Computed values

1. Sc4AlGaN6 in C2/m, no. 12: r2SCAN average volume per atom 10.6 Å³/atom
2. 4H-gold in P6_3/mmc, no. 194: PBEsol average volume per atom 17.0 Å³/atom [measured: Au (Fm-3m): volume = 16.96 Å³/atom (diffraction)]
3. cubic tungsten carbide: PET-MAD-S 1.6 (machine-learned potential) average volume per atom 10.3 Å³/atom [measured: WC (P-6m2): volume = 10.38 Å³/atom (diffraction)]
4. tetragonal rutile tin dioxide: r2SCAN average volume per atom 12.1 Å³/atom [measured: volume = 11.92 Å³/atom (diffraction)]